Task: estimate the r2SCAN+rVV10 result for Sr2Ni2Si5Ge (Amm2) (at 2 GPa).
Answer: atomic volume 17 Å^3/atom

Task: estimate the DFT (LDA) result for AuAgO2 (Pmna) (remark: doubtful: it relaxed to a cell whose proportions differ from the given one's by over 8%).
Answer: atomic volume 14 Å^3/atom

Q: What does DFT (PBEsol) give for W4Si3Ge5 (Imm2)?
A: The atomic volume is 14 Å^3/atom.

Task: estimate the BEEF-vdW result for CuGaTe2 (Cm).
Answer: atomic volume 29 Å^3/atom

Q: What does DFT (PBEsol) give for LiGeP (R3m)?
A: The atomic volume is 23 Å^3/atom.

Task: estimate the DFT (PBEsol) result for half-Heusler TiPtGe (F-43m) (-1% uniaxial strain along [111]).
Answer: atomic volume 17 Å^3/atom

Q: What does DFT (r2SCAN) give for Cs2ZnSi (Cmcm)?
A: The atomic volume is 38 Å^3/atom.

In the lab, Fe2As (P4/nmm) shows a volume of 13.10 Å³/atom (diffraction).
Q: What does N12 give for Fe2As (P4/nmm) (remark: doubtful: it relaxed to a cell whose proportions differ from the given one's by over 8%)?
A: The atomic volume is 12 Å^3/atom.

Task: estimate the DFT (PBEsol) result for RbCdP (P63/mmc).
Answer: atomic volume 29 Å^3/atom

Q: What does DFT (PBEsol) give for AgPd (I41/amd)?
A: The atomic volume is 16 Å^3/atom.

Q: What does DFT (r2SCAN) give for Ti4Ag3Hg (I4/mmm)?
A: The atomic volume is 17 Å^3/atom.

Q: What does DFT (PBEsol) give for K3Sr3P2Sb (P-62m)?
A: The atomic volume is 32 Å^3/atom.